DFT results

DFT-LDA predicts that Zr2PtPdGa2 in P-6m2 (remark: doubtful: it includes the strain energy of another functional's geometry) has an E_form of -0.88 eV/atom.
SevenNet-0 (machine-learned potential) gives Zr2Sn in Cmmm an E_form of -0.45 eV/atom.
optB86b-vdW predicts that hexagonal Mg3PtSi2Y3 in P-62m, no. 189 has an E_form of -0.80 eV/atom.
PET-OMAD-S (machine-learned potential) gives cubic AlMg6Zn in Pm-3, no. 200 an E_form of 0.02 eV/atom.
DFT (PBEsol) gives hexagonal CuGeLu in P63mc, no. 186 an E_form of -0.69 eV/atom.
HSE06 hybrid DFT gives cubic NbV2 in Fd-3m, no. 227 an E_form of -0.09 eV/atom.
DFT-LDA gives rhombohedral GeO6Pb3 in R-3, no. 148 an E_form of -1.43 eV/atom.
rVV10 predicts that tetragonal HfInMg2Rh4 in P4/mmm, no. 123 has an E_form of -0.72 eV/atom.
DFT (PBEsol) gives hexagonal La2P2PdPt in P-6m2, no. 187 an E_form of -1.38 eV/atom.
r2SCAN meta-GGA gives trigonal ordered BeHg0.5Zn1.5Te3 in P3m1, no. 156 an E_form of -0.42 eV/atom.
rev-vdW-DF2 predicts that orthorhombic Cs4PbSb4Sn in I222, no. 23 has an E_form of -0.36 eV/atom.
DFT (PBEsol) predicts that triclinic As5Ba3N8O6P in P1, no. 1 (remark: doubtful: the cell isn't fully relaxed) has an E_form of -1.01 eV/atom.
MS-PBEl gives orthorhombic Hf6In2Mo3Tl in Cmmm, no. 65 an E_form of -0.23 eV/atom.
MS0 gives trigonal N4Ti3W in P3m1, no. 156 an E_form of -1.01 eV/atom.
DFT-LDA predicts that MgSe2 in C2/m (remark: doubtful: it includes the strain energy of another functional's geometry) has an E_form of -0.74 eV/atom.
r2SCAN+SOC predicts that monoclinic ordered Cs0.5Na0.5InBr2 in P2/m, no. 10 has an E_form of -1.34 eV/atom.
DFT-LDA gives hexagonal AlHfZr in P63/mmc, no. 194 an E_form of -0.32 eV/atom.
MS2 gives tetragonal As2BaIr2 in I4/mmm, no. 139 an E_form of -0.66 eV/atom.
When AlCV2 (P63/mmc) is measured, the formation enthalpy is -188 kJ/mol, or -0.488 eV per atom (give or take 0.037, at 298 K, from a reaction's equilibrium temperature). DFT (PBEsol) gives rhombohedral AlCV2 in R3m, no. 160 an E_form of -0.57 eV/atom.
HSE06 hybrid DFT predicts that LaRh2Ge2 in I4/mmm (remark: doubtful: it includes the strain energy of another functional's geometry) has an E_form of -1.10 eV/atom.
OFR2 gives tetragonal MgTiZr2 in P4/mmm, no. 123 an E_form of -0.01 eV/atom.
MS-B86bl gives monoclinic ordered In0.2Al0.8Sb in Cm, no. 8 an E_form of -0.16 eV/atom.
r2SCAN+rVV10 predicts that trigonal ordered Zr0.5Hf0.5S1.5Se0.5 in P3m1, no. 156 has an E_form of -1.80 eV/atom.
rev-vdW-DF2 gives orthorhombic Hf3InSc5 in Imm2, no. 44 (remark: doubtful: it includes the strain energy of another functional's geometry) an E_form of -0.07 eV/atom.